With rev-vdW-DF2, we obtain for rock-salt sodium bromide (Fm-3m) a bulk modulus K of 22 GPa. In the lab, it shows a bulk modulus of 20.31 GPa (NaCl structure, Murnaghan fit to 45 kbar, piston displacement compression).
With r2SCAN+rVV10, we obtain for layered LiCoO2 (R-3m) a bulk modulus K of 169 GPa. In the lab, LiCoO2 (R-3m) shows a bulk modulus of 149 GPa (powder, high-pressure X-ray diffraction).
Calculations on wolframite-type manganese tungstate with r2SCAN+rVV10 (remark: with HSE06's ε∞) yield a highest Γ-point phonon frequency including LO-TO splitting of 880 cm-1.
Calculations on Cs2SnP2Se6 (P2_1/c) with rev-vdW-DF2 yield a calculated minimum direct band gap of 1.63 eV. In experiments on it, the band gap is 2.06 eV (monoclinic).
Calculations on half-Heusler DyNiSb with PBE0 (remark: 4f levels left out) yield a calculated minimum direct band gap of 2.10 eV.
With hybrid DFT (HSE06), we obtain for GdFe3(BO3)4 (R32) an elastic modulus C33 of 216 GPa, an elastic modulus C44 of 51.1 GPa and an elastic modulus C66 of 76.1 GPa.
Calculations on hcp chromium monohydride with PBE+U yield an a-axis length of 3.013 Å and a cell parameter along the c axis of 4.953 Å. Measurements on CrH (P63/mmc) find a = 2.719, c = 4.433 Å (powder, 8 K, neutron diffraction).
Calculations on rutile osmium dioxide with DFT (PBE) yield a net magnetization of 0.0 μB/atom.
Calculations on goslarite (ZnSO4·7H2O) with DFT (r2SCAN) yield a V/N of 9 Å³/atom.
Calculations on HfAu2 (I4/mmm) with DFT (PBEsol) yield an a-axis length of 3.523 Å and a cell parameter along the c axis of 8.659 Å. When HfAu2 (I4/mmm) is measured, a = 3.527, c = 8.663 Å (MoSi2 type).
Calculations on zinc-blende HgSe (F-43m) with optB88-vdW yield a longitudinal sound velocity of 2.80 km/s, a S-wave velocity VS of 1.22 km/s and a θ_Debye of 129 K. Experimentally, HgSe (F-43m) has a Debye temperature of 151 K (zincblende, from elastic constants, low-temperature limit).
Calculations on Cr3B4 (Immm) with DFT (PBE) yield an a-axis length of 2.938 Å and a cell parameter along the c axis of 13.015 Å. Experimentally, it has a = 2.952, b = 2.986, c = 13.02 Å (diffraction, on the paper's own axes).